Simulation summary

crystal & symmetry & system & method & remark & result & observed \\
\hline
half-Heusler MgPtSb & - & - & HSE06 & doubtful: it includes the strain energy of another functional's geometry & heat of formation -0.8 eV atom⁻¹ & - \\
Ta2NbC2Si & I4mm & - & HISS & - & volume per atom 14 Å³ per atom & - \\
RbCN & #59 & - & r²SCAN0 & - & calculated band gap 8.0 eV & - \\
W5Ag & Cmmm & - & MACE-MPA-0 (machine-learned potential) & - & volume per atom 16 Å³ per atom & - \\
Ba2P2O7 & C2/m & - & BEEF-vdW & - & volume per atom 17 Å³ per atom & Ba2P2O7 (Pnma): volume 16.33 Å³/atom (298 K, diffraction) \\
Nb3Au & Pm-3n & +3% biaxial strain in the (111) plane & HSE06 & - & near-Fermi-level density of states (DOS, window half-width ≈ 0.2 eV) 1.142 states/eV per atom; E_strain 18.68 meV per atom; mean biaxial stress (tension positive) 5.939 GPa & - \\
Ca3In6Bi2Sb & C2/m & - & PET-OMat-S (machine-learned potential) & - & bulk modulus B0 35 GPa & - \\
NbRuPt2 & P4/mmm & - & TM & - & heat of formation -0.5 eV atom⁻¹ & - \\
NbRhCo4 & #216 & - & PBEsol & - & volume per atom 12 Å³ per atom & - \\
VIr3 & #194 & - & vdW-DF3-opt2 & - & near-Fermi-level density of states (DOS, window half-width ≈ 0.2 eV) 0.410 states/eV per atom & - \\
CaSb2ZrO6 & #146 & - & HSEsol & - & calculated band gap 4.4 eV & - \\
NaMgLaAg & #216 & using the CaMgLaAg cell parameters & r²SCAN & - & mean nearest-neighbour distance 3.335 Å; avg. NN distance at the Na site (8 neighbors) 3.335 Å & - \\
1T-PdSe2 & - & - & rVV10 & - & near-Fermi-level density of states (DOS, window half-width ≈ 0.2 eV) 0.431 states/eV per atom; mean Fermi speed 5.280 10⁵ m/s & - \\
HfNbSn & #42 & - & MACE-MPA-0 (machine-learned potential) & - & ω_max(Γ) of the simulation cell 147.9 cm-1; formation energy referenced to the I4/mmm phases of Nb2Sn and Hf2Sn -24.58 meV per atom & - \\
Mg2FeH6 & #225 & under 20 GPa pressure & LDA & doubtful & orientationally averaged effective hole mass (harmonic average) 7.263 m_0 & - \\
cubic diamond (C) & - & [111] axis strained by +2.4%, remaining dimensions unchanged & LDA & without LO-TO splitting & highest optical phonon frequency at Γ 1310 cm-1 & unstrained C (diamond, Fd-3m): highest zone-centre phonon 1332 cm⁻¹ (single crystal, T2g, Raman) \\